Calculated properties

Crystal	Space group	Case	Functional	Remark	Result	expt.
C11b FeAl2	-	double counting: fixed, kelvin: 600	r²SCAN+DMFT at 600 K with a fixed double counting	-	minimum of the magnetic-ion character at the VBM and at the CBM (DMFT, 0 if gapless or if the gap is set by a wide band) 0.00 %	-
MnCoSi2	P21	(10-1) surface, no spin	PBEsol	-	workfunction 5.20 eV	-
Gd3MoO7	P212121, No. 19	-	r²SCAN+U	-	maximum atomic magnetic moment μ_max 6.86 μB; saturation magnetization 0.00 T; energy by which FM order is favored over the best competing order -3 meV per magnetic atom	-
Ca4AsI5	C2/m	-	HSE06	-	calculated band gap 2.79 eV	-
Cr8O21	P-1, No. 2	-	HSE06	-	calculated band gap 2.84 eV	-
chalcopyrite ZnSnAs2	-	(102) surface	r2SCAN	-	surface energy per unit area 0.70 J/m²	-
GaSiO3	P-31m, No. 162	-	HSE06	-	calculated direct gap E_g^dir 5.44 eV	-
Mn3Pt	P63/mmc, No. 194	(30-31) surface	r2SCAN	-	surface energy per unit area 1.84 J/m²	-
Nb2CoB2	Immm, No. 71	-	r2SCAN	-	density 7.99 g/cm3; formation energy with respect to competing phases 42 meV/atom; cohesive energy of the solid 6.63 eV per atom; Fermi-level density of states 0.45 per eV per atom	-
Ba2NiWO6	Fm-3m	-	r²SCAN+U	-	net spin moment 0.00 μ_B/atom	-
Mn17Fe12	I-43m	-	r2SCAN	-	net spin moment 0.21 μ_B/atom	-
RuSi4P4	P1, No. 1	light: lamp, lifetime: 1, gap: G0W0, bands: semilocal	G0W0 from r²SCAN, with r²SCAN's spin-orbit correction	-	calculated absorber band gap in the cell 1.94 eV	band gap = 1.9 eV (powder, diffuse reflectance)
Ca2FeIrO6	P21/c, No. 14	-	r²SCAN+U	-	net spin moment 0.00 μ_B/atom	-
spinel ZnV2S4	-	-	r2SCAN	-	maximum atomic magnetic moment μ_max 1.65 μB; saturation magnetization 0.00 T	-
Ca2Sb2O7	Imma	-	r2SCAN	-	K_0 156 GPa	bulk modulus = 154.6 GPa (295 K, high-pressure X-ray diffraction to 9.23 GPa)
La2ZnSb4	P-4m2, No. 115	-	r²SCAN+rVV10	-	mean atomic volume 28.4 A^3/atom	-
Gd2CoSn4	Amm2, No. 38	double counting: fixed, bands: pbesol, kelvin: 600	PBEsol+DMFT at 600 K with a fixed double counting	-	minimum of the magnetic-ion character at the VBM and at the CBM (DMFT, 0 if gapless or if the gap is set by a wide band) 0.00 %	-
LaNi2Sn2	P4/nmm	-	r2SCAN	-	E_form -0.57 eV per atom	-
cubic Laves phase CaNi2	-	-	r2SCAN	-	E_form -0.12 eV per atom	-
α-MnMoO4-type CrVO4	C2/m, No. 12	-	r²SCAN+U	-	mean atomic volume 11.8 A^3/atom	volume = 11.66 Å³/atom (293 K, diffraction)
ErCuIn	P-62m	-	r2SCAN	4f moments left out	net spin moment 0.00 μ_B/atom	-
Gd4CoCd	F-43m, No. 216	-	r2SCAN	-	mean atomic volume 26.3 A^3/atom	-
Ba3In2O6	I4/mmm, No. 139	-	HSE06	-	calculated direct gap E_g^dir 2.84 eV; calculated band gap including spin-orbit coupling 2.10 eV	band gap = 2.8 eV (tetragonal, powder)
Y2O2(O2)	C2/m, No. 12	-	r2SCAN	-	density 5.20 g/cm3; formation energy with respect to competing phases 1 meV/atom; cohesive energy of the solid 6.50 eV per atom	-